Experimentally, Ni (Fm-3m) has a volume of 10.94 Å³/atom (diffraction).
Q: What does PBE give for Ni (Im$\bar{3}$m)?
A: The volume is 11.0 Å³ per atom.

Task: estimate the optB88-vdW result for SnS2 (I-42d) (remark: doubtful: it relaxed to a cell whose proportions differ from the given one's by over 8%).
Answer: volume 27.7 Å³ per atom

Q: What does PBEsol give for MoCo2 (Fd-3m) (-1.2% biaxial strain in the (001) plane)?
A: The volume is 11.5 Å³ per atom.

In the lab, CsAlSiO4 (Pna21) shows a volume of 16.22 Å³/atom (diffraction).
Task: estimate the SevenNet-l3i5 (machine-learned potential) result for CsAlSiO4 (P63).
Answer: volume 16.6 Å³ per atom

Task: estimate the SevenNet-0 (machine-learned potential) result for intermetallic Ta$_{5}$Nb (P2/m) (+1.5% biaxial strain parallel to (001)).
Answer: volume 18.3 Å³ per atom

Q: What does PBEsol give for ordered Sc$_{2}$InSb$_{0.5}$As$_{0.5}$ (P4/mmm)?
A: The volume is 21.1 Å³ per atom.

Task: estimate the SevenNet-0 (machine-learned potential) result for the copper zinc oxide CuZn$_{2}$O$_{3}$ (P3m1) (P3m1 chemical order, 33% hetero-pairs).
Answer: volume 12.2 Å³ per atom

Task: estimate the PBEsol result for Au6GaAlF12 (R-3m) (at 5 GPa).
Answer: volume 13.2 Å³ per atom

Q: What does PET-MAD-S 1.6 (machine-learned potential) give for intermetallic Ca$_{2}$PtZn (Amm2) (uniaxial [010] strain of -0.8%)?
A: The volume is 24.2 Å³ per atom.

Task: estimate the r2SCAN result for ordered In$_{0.75}$Ga$_{0.25}$Te$_{0.5}$Se$_{0.5}$ (F222).
Answer: volume 30.0 Å³ per atom

Q: What does PET-OMat-S (machine-learned potential) give for the rubidium platinum palladium fluoride Rb$_{4}$PtPdF$_{12}$ (R$\bar{3}$m) (-0.8% biaxial strain parallel to (0001))?
A: The volume is 18.7 Å³ per atom.

Task: estimate the PBE+D3 result for intermetallic LaBi$_{3}$ (Pm$\bar{3}$m).
Answer: volume 31.2 Å³ per atom